Computed values

Task: estimate the r²SCAN+rVV10 result for orthorhombic ordered Ta0.5Nb0.5O2 in Cmmm.
Answer: density of states within about 0.2 eV of the Fermi energy 0.476 states/eV per atom

Task: estimate the GGA-PBEsol result for rhombohedral Zn6Bi3As in R-3m.
Answer: density of states within about 0.2 eV of the Fermi energy 0.385 states/eV per atom

Q: What does LDA give for tetragonal PbCaTi2O6 in P4/mmm (at 3 GPa)?
A: The calculated lowest direct band-gap energy E_dir is 1.968 eV.

Q: What does GFN1-xTB (tight binding) give for rhombohedral ordered PbSe0.25Te0.75 in R-3m (-1.2% equibiaxial strain in (0001))?
A: The mean atomic volume is 28.8 Å³ per atom.

Task: estimate the r²SCAN result for B19 MoIr (-1% strain applied along the [010] axis).
Answer: density of states within about 0.2 eV of the Fermi energy 0.662 states/eV per atom, average band velocity magnitude at E_F 5.900 10⁵ m/s, strain energy 2.732 meV per atom and tension-positive uniaxial stress -6.129 GPa

Task: estimate the optB88-vdW result for orthorhombic TiSi in Cmmm (+4.5% equibiaxial strain in (001)).
Answer: density of states within about 0.2 eV of the Fermi energy 0.672 states/eV per atom, strain energy 29.40 meV per atom and average in-plane stress (tensile positive) 6.239 GPa

Q: What does r²SCAN+rVV10 give for trigonal LaGdO3 in P3m1?
A: The largest on-site spin moment is 6.756 μB.

Q: What does HSE06@PBE give for hexagonal ordered GaTe0.5Se0.5 in P-6m2 (uniaxially strained by -3% along [1-100], zero transverse strain)?
A: The calculated lowest direct band-gap energy E_dir is 0.978 eV.
In the lab, GaTe0.5Se0.5 (alloy, monoclinic, C2/m) shows a band gap of 1.8 eV (nanostructure, photoluminescence).

Task: estimate the PET-OMat-S (machine-learned potential) result for Ta3AlC2 in P63/mmc (-2.4% biaxial strain in the (10-10) plane).
Answer: strain energy 21.77 meV per atom and average in-plane stress (tensile positive) -11.07 GPa

Q: What does GGA-PBEsol give for orthorhombic GaB3Sb4 in Amm2?
A: The E_f is 0.39 eV/atom.

Task: estimate the r²SCAN+D3(BJ) result for hexagonal ordered W0.5Mo0.5SeTe in P-6m2.
Answer: mean atomic volume 22.8 Å³ per atom

Q: What does GGA-PBEsol give for monoclinic CSi7 in Cm (-1.5% equibiaxial strain in (001))?
A: The calculated band-gap energy is 0.00 eV.